Simulation summary

1. Na2PS3 (C2/m), (110) surface, 11.1 Å film: DFT-PBEsol EA 2.18 eV
2. Si2CGe (R3m), neutral Si-on-Ge antisite defect, 28 atoms/cell: PBE+D3 DOS within ~0.4 eV of EF 0.209 states/eV per atom
3. Li2NbBiO6 (R3), Sn at the Bi position, 1 out of 4: DFT-r2SCAN (remark: doubtful) cell spin magnetic moment 1 μB
4. ordered Cs0.5Rb0.5MgBr1.5I1.5 (P-6m2): BLYP+D3 mean atomic volume 38.5 Å3/atom
5. InGa2AlO6 (Cm), neutral Ga vacancy (site 1 of 2), 30-atom cell, from the pure elements: DFT-PBEsol formation enthalpy 9.55 eV
6. ordered Mg0.25Cd0.25Zn0.5O (Amm2), (010) slab, d_slab = 4.0 Å: HSEsol electron work function 6.05 eV
7. WC-type NbN (P-6m2), (11-20) surface, 10.2 Å film: DFT (LDA) electron work function 4.33 eV; vs lab value: NbN (phase not stated): work function = 3.92 eV
8. beta-InSe (P63/mmc): DFT (LDA) computed smallest direct gap 0.150 eV; vs lab value: band gap = 1.34 eV (single crystal, 17 K, optical absorption edge)